Calculated properties

Crystal, Symmetry, Method, Cell volume per atom [Å3/atom], experimental value
Al2ZnO4 spinel, Fd-3m, PBEsol, 9.5, volume = 9.44 Å³/atom (diffraction)